Computed values

cubic Ti₆IrBi (Pm3̄) (biaxially strained by +0.5% in the (001) plane) was studied in GGA-PBEsol, where its lowest ω_opt(Γ) (< 0 if imaginary) equals 94.00 cm⁻¹.
orthorhombic lithium oxide (Li₂O) (Pnma) (biaxially strained by +1.2% in the (001) plane) was studied in vdW-DF2, where its total energy per atom referenced to zero strain equals 1.187 meV atom⁻¹ and its average in-plane stress (tensile positive) equals 1.831 GPa.
TiVTaC3 (Imm2) was studied in DFT-LDA, where its computed energy gap equals 0.00 eV.
monoclinic Fe₂CoNi₃ (P2/m) was studied in PET-OMat-S (machine-learned potential), where its bulk modulus K equals 178 GPa.
Within DFT-LDA, B2 cobalt monosilicide (applied [001]–[110] shear of +6.75%) is found to have a N(E) within ~0.2 eV of EF of 0.999 states/eV per atom, a ⟨vF⟩ of 2.548 10⁵ m/s, an electron spin polarization in an energy window around EF of -24.87 %, a maximum local spin moment of 0.182 Bohr magnetons, a total energy per atom referenced to zero strain of 12.57 meV atom⁻¹ and a τ_shear of 6.218 GPa.
rhombohedral ZrTi₃Mo₆Cr₂ (R3m) was studied in HSE, where its computed energy gap equals 0.00 eV.
TaV₂ Laves phase (Fd3̄m) (biaxially strained by +0.8% in the (111) plane) was studied in HISS, where its average volume per atom equals 14.6 Å³/atom. Experiment gives unstrained TaV2 (Fd-3m) a volume of 15.29 Å³/atom (diffraction).
orthorhombic AgCu₃Al₄ (Cmmm) was studied in vdW-DF3-opt1, where its N(E) within ~0.2 eV of EF equals 0.270 states/eV per atom.
Within r²SCAN, tetragonal RaNaSF (P4/nmm) is found to have an electron band mass of 0.31 mₑ.
Within DD-r2SCANH, triclinic TeOF₂ (P1) is found to have a computed energy gap of 5.64 eV.
Within r2SCAN-L, cubic AgZrRuRh (F4̄3m) is found to have an average volume per atom of 16.5 Å³/atom.
Within HSE, triclinic AgMnInTe₃ (P1) is found to have an E_form of -0.51 eV per atom.
rhombohedral InAl₄PSb₄ (R3m) (fixed GaAl₄PSb₄ cell) was studied in HSE, where its computed energy gap equals 0.38 eV.
orthorhombic copper metasilicate (CuSiO₃) (Pmma) ((001) in-plane biaxial strain of +1%, no out-of-plane cell relaxation) was studied in r2SCAN+rVV10 (remark: not the ground state), where its maximum local spin moment equals 0.696 Bohr magnetons.
Within AM05, VIr2Zn (P4/mmm) (at 2 GPa) is found to have a N(E) within ~0.2 eV of EF of 0.743 states/eV per atom and a ⟨vF⟩ of 5.091 10⁵ m/s.
tetragonal CsLiMnTe₂ (I4̄m2) was studied in GW (G0W0@r2SCAN) (remark: not the ground state), where its computed energy gap equals 3.03 eV.